Calculated properties

In experiments on ZnV2O6 (C2/m), the band gap is 2.09 eV (powder, diffuse reflectance). When brannerite-type ZnV2O6 (C2/m) is calculated with DFT-HSE06, the calculated E_gap is 3.6 eV. When B₇N₄P₃ (I4̄m2) (+3% uniaxial strain along [100]) is calculated with DFT-r2SCAN, the effective mass of electrons is 0.36 m_0. We ran M06-SX on CdSn₂O₃ (P4mm) and found that its calculated smallest direct gap is 1.418 eV. When MoRh₅ (Cmmm) is calculated with optB86b-vdW (remark: doubtful: it includes the strain energy of another functional's geometry), the heat of formation is -0.2 eV atom⁻¹. When 1T-PtSe₂ (+2.25% biaxial strain in the (0001) plane) is calculated with DFT-r2SCAN, the density of states within about 0.2 eV of the Fermi energy is 0.228 states/eV per atom and the Fermi velocity averaged over the Fermi surface is 3.995 10⁵ m/s. We ran DFT-r2SCAN on InNi₄ (Immm) (on the lattice of PtNi4) and found that its mean nearest-neighbour distance is 2.383 angstrom and its avg. NN distance at the In site (12 neighbors) is 2.612 angstrom. When K₂CaBr₄ (I4/mmm) is calculated with DFT (LDA), the V/N is 34 A^3/atom. When Fe₅Pt₄Ni (Pmmm) (+2.4% biaxial strain in the (001) plane) is calculated with PBEsol+DMFT, the largest lasting magnetic moment of any d shell in the paramagnetic regime is 2.613 μB and the largest instantaneous d-shell moment m_inst is 2.831 μB. When WNb₃S₇Te (Pm) is calculated with rev-vdW-DF2, the density of states within about 0.4 eV of the Fermi energy is 0.635 states/eV per atom. We ran PET-OMat-S (machine-learned potential) on TiFe2Al (P4/mmm) (-2.25% biaxial strain in the (100) plane, other dimensions held) and found that its energy relative to the unstrained structure is 15.86 meV atom⁻¹ and its average in-plane stress (σxx + σyy)/2 (tensile > 0) is -9.740 GPa. When Sc₃In₃SnSe₈ (R3̄m) is calculated with DFT-PBEsol, the V/N is 26 A^3/atom. We ran DFT-r2SCAN on VNiSi (Pnma) (+2.4% uniaxial strain along [001]) and found that its density of states within about 0.4 eV of the Fermi energy is 0.708 states/eV per atom, its energy relative to the unstrained structure is 4.315 meV atom⁻¹ and its tension-positive uniaxial stress is 4.883 GPa. We ran r²SCAN+D3(BJ) on C₆H₁₀N₄O (P1̄) and found that its calculated smallest direct gap is 4.288 eV. We ran DFT-r2SCAN on Ba₂In₅Al₃ (P4̄m2) (at 2 GPa) and found that its cell length a is 4.770 angstrom, its cell parameter along the c axis is 11.62 angstrom, its mass density is 5.838 g/cm3, its mean nearest-neighbour distance is 2.943 angstrom, its minimum first-shell coordination distance d_min of Al is 2.695 angstrom and its first-shell Al bond distance (max.) is 2.768 angstrom. When Ag₂FeSe₂O₆ (R3̄m) is calculated with DFT-HSE06 (remark: not the ground state), the net spin moment is 0.4 Bohr magnetons per atom. We ran optB86b-vdW on LuZnGe (P63/mmc) and found that its V/N is 19 A^3/atom. We ran DFT-PBEsol on VNi (Pmma) and found that its incompressibility is 228 GPa. We ran DFT-r2SCAN on Co₂Au₂GaSb (P6̄m2) (remark: doubtful: it includes the strain energy of another functional's geometry) and found that its heat of formation is 0.2 eV atom⁻¹. When LaZr₂Ir₂ (I4/mmm) is calculated with DFT (LDA), the density of states within about 0.2 eV of the Fermi energy is 0.770 states/eV per atom. When SrAuO₂ (C2/m) (-1.5% uniaxial strain along [010], other dimensions held) is calculated with DFT-r2SCAN, the calculated E_gap is 1.8 eV. When Mn₄NiCu₅ (P3m1) is calculated with DFT-PBEsol (remark: not the ground state; doubtful), the mass density is 9.047 g/cm3, the mean nearest-neighbour distance is 2.427 angstrom, the cell length a is 2.476 angstrom, the cell parameter along the c axis is 20.61 angstrom and the avg. NN distance at the Mn site (12 neighbors) is 2.476 angstrom. We ran r²SCAN+rVV10+SOC on C₁₄H₁₆Sb₂S₆ (P1̄) (at 4 GPa) and found that its V/N is 10 A^3/atom. Experiment gives C (Fd-3m) a longitudinal speed of sound of 18.15 km/s (295 K, Voigt-Reuss-Hill average of measured elastic constants). Experiment gives C (diamond, Fd-3m) a Poisson's ratio of 0.069 (CVD diamond) and a Vickers hardness of 96 GPa. We ran DFT-PBEsol on lonsdaleite (C) (P63/mmc) and found that its c13 is 18.91 GPa, its c33 is 1337 GPa, its c44 is 461.9 GPa, its VRH Poisson's ratio is 0.076, its Vickers hardness HV from an empirical formula is 80.44 GPa and its longitudinal sound velocity vl (polycrystalline) is 18.12 km/s. In experiments on unstrained LaSF (P4/nmm), the volume is 18.96 Å³/atom (diffraction). When LaSF (P4/nmm) (+0.5% biaxial strain in the (001) plane) is calculated with DFT-PBEsol, the V/N is 19 A^3/atom.